1. InGaS3 (C2/m): DFT-PBE calculated Eg (direct) 0.286 eV; vs measured: InGaS3 (P61): band gap 2.73 eV (imaging spectroscopic ellipsometry)
2. ordered In₀.₅Ga₀.₅As₀.₅Sb₀.₅ (No. 160): DFT-PBE average volume per atom 29.8 A^3/atom
3. rutile-type ZrO2 (P42/mnm), -2.4% biaxial strain in the (100) plane: DFT-PBE static dielectric constant κ 36.1; vs measured: unstrained ZrO2 (phase not stated): static permittivity 25 (approximate value)
4. WHfSe₂Te₂ (No. 187): PBE+D3(BJ) density of states within about 0.2 eV of the Fermi energy 0.579 states/eV per atom
5. Cu₃TeS₃Cl (No. 160), ε_biax = +3% in the (0001) plane, all other strains zero: B3PW91 calculated Eg (direct) 1.795 eV
6. TaNbV3Mn (R3m), +1% biaxial strain in the (0001) plane: PET-MAD-S 1.6 (machine-learned potential) average volume per atom 14.7 A^3/atom
7. LaAsO4 (I41/amd), at 16 GPa: DFT (r2SCAN) (remark: without LO-TO splitting) highest phonon wavenumber at q = 0 (without LO–TO splitting) 946 1/cm
8. Cs₂PdC₂ (cesium palladium carbide) (No. 164), at 1 gigapascals: GW (G0W0@LDA) calculated Eg (direct) 2.437 eV
9. AuNi3 (Pm-3m): LAK (remark: doubtful: it includes the strain energy of another functional's geometry) formation energy 0.14 eV per atom
10. DyFePt4 (P-6m2): DFT-PBEsol magnetic moment per atom 1.24 Bohr magnetons per atom
11. GaInAsBi (P3m1), +2% biaxial strain in the (11-20) plane: DFT (LDA) strain energy per atom 6.866 meV/atom, mean in-plane normal stress in the tension-positive convention 1.943 GPa
12. Pd-Ni compound PdNi₂ (No. 139), ferromagnetic: DFT-PBE average volume per atom 12.5 A^3/atom
13. WMoTe4, sheet, -0.8% biaxial strain in its plane: GLLB-SC hole effective mass mh* harmonically averaged over directions 0.515 m_0
14. TiVO4 (Pc), -1.5% biaxial strain in the (010) plane: DFT-PBEsol density of states within about 0.4 eV of the Fermi energy 0.403 states/eV per atom, highest spin magnetic moment among all atomic sites 0.900 μB, strain energy per atom 3.848 meV/atom, mean in-plane normal stress in the tension-positive convention -3.755 GPa
15. W2MoSe9 (Cmmm): revTPSS density of states within about 0.4 eV of the Fermi energy 0.759 states/eV per atom
16. BaReO3 (Pm-3m), +0.5% biaxial strain in the (111) plane: MACE-MPA-0 (machine-learned potential) strain energy per atom 0.462 meV/atom, mean in-plane normal stress in the tension-positive convention 1.096 GPa